Calculations on AgIn5Se8 (P-42m, #111) with DD-RSH-CAM with spin-orbit coupling yield a calculated bandgap energy of 1.52 eV. As measured, it has a band gap of 1.1 eV (polycrystal, UV-vis absorption edge).
Calculations on K4CdO3 (Cc, #9) with r²SCAN yield a volume per atom of 22.0 Å3/atom.
With r²SCAN, we obtain for K2BaO2 (P-3m1) a bulk modulus B_0 of 38 GPa.
Calculations on Re7B3 (P63mc) (gap: HSE06) with Meep, on r2SCAN yield a two-pitch best-focus delta of the mask of 5.9 nm and a dense-line contrast of the mask of 94.0 %.
Calculations on Hf4C3Sb (P63/mmc) with r2SCAN+rVV10 yield a G of 117 GPa and an elastic modulus of 293 GPa.
With r2SCAN+rVV10, we obtain for K2MoO4 (C2/m, #12) a G of 12 GPa and an elastic modulus of 31 GPa.
Calculations on LiAsF6·3H2O (P63mc) with BSE on r2SCAN yield an oxygen K-edge XANES linear dichroic signal of 5.11 Mb and an energy of the first O K-edge peak below the conduction band minimum (BSE) of -0.1 eV.
With r²SCAN, we obtain for the (103) surface of Th2N2Te (I4/mmm) a surface energy of 0.88 J/m^2.
With r2SCANh, we obtain for Dy2Mo3O12 (P-42_1m, #113) a crystal density of 4.71 g/cm3 and a ΔE vs. competing phases of 8 meV per atom.
Calculations on CuBS2 (I-42d) with a learned potential, quasi-harmonic to first order, on a structure that the potential relaxed and DFT didn't yield an α_c (300 K, MLIP) of -1.9 ppm/°C.
With r²SCAN, we obtain for GaTi3N2 (P6_3/mmc, #194) (wavelength: 633, thickness: 10) a lowest principal plasma energy of 2.55 eV, a plasma frequency anisotropy ω_p,mid/ω_p,max along the principal axes of 1, a reflectance at 633 nm of 63 %, a localised surface plasmon Q factor (−ε_1/ε_2) for 633 nm light of 0.33, a CIELAB lightness of 81 and a CIELAB red–green component of 3.
Calculations on Mg2ZnTe2S (Cmc2_1, #36) with r²SCAN yield a lattice thermal conductivity along the a axis at 300 K from the Boltzmann transport equation with r2SCAN of 6.38 W/(m·K), a lattice thermal cond. κ_latt ∥ b (T = 300 K, r2SCAN, Boltzmann eq.) of 7.02 W/(m·K), a c-axis phonon thermal conductivity κ_ph at T = 300 K (Boltzmann transport equation, r²SCAN meta-GGA) of 7.23 W/(m·K), a phonon MFP at 50% of cumulative κ_L at 300 K from the Boltzmann transport equation with r2SCAN of 153.8 nm, a lattice contribution to the thermal conductivity at 300 K (directional average, single isotope per element, r2SCAN + BTE) of 7.11 W/(m·K) and a Γ_4ph/Γ_total of heat-carrying phonons at 300 K (r2SCAN, BTE) of 14.2 %.